Calculations on Cu2NiAl2B2 (No. 65) with OFR2 (remark: doubtful: it includes the strain energy of another functional's geometry) yield a formation energy from the elements of 0.0 eV atom⁻¹.
Calculations on Cu2ZnSnS4 (Ama2) with DFT-LDA (remark: doubtful: it includes the strain energy of another functional's geometry) yield a formation energy from the elements of -0.5 eV atom⁻¹. When Cu2ZnSnS4 (I-4) is measured, the formation enthalpy is -467.6 kJ/mol.